Computed values

Within HSE06, monoclinic N5PSr9 (space group Cm) is found to have a calculated band-gap energy of 1.09 eV.

cubic antiperovskite Sr3SiO (space group Pm-3m) was studied in r2SCAN+D3(BJ) (remark: doubtful: the gap is so narrow that the bands may be crossed or inverted), where its calculated band-gap energy equals 0.09 eV. In experiments on Sr3SiO (Pnma), the band gap is 0.84 eV (powder, diffuse reflectance).

Within LDA, trigonal GaInPSb (space group P3m1) is found to have a calculated band-gap energy of 0.00 eV.

monoclinic Al2As2GaInSb2 (space group Cm) was studied in HSE06, where its calculated band-gap energy equals 0.90 eV.

SrCdSn (space group P63mc) was studied in r2SCAN, where its calculated band-gap energy equals 0.00 eV.

Within PBEsol+DMFT, trigonal Ca2CoO2Se2Zn (space group P3m1) (remark: not the ground state) is found to have a calculated band-gap energy of 2.54 eV.

α-ThSi2-type LaGe2 (space group I41/amd) was studied in HSEsol, where its calculated band-gap energy equals 0.00 eV. In experiments on LaGe2 (I41/amd), the band gap is 0 eV (ThSi2 type (tI12), a metal, no gap).

Within r2SCAN, tetragonal Br5Fr2NbSe (space group I4mm) is found to have a calculated band-gap energy of 1.59 eV.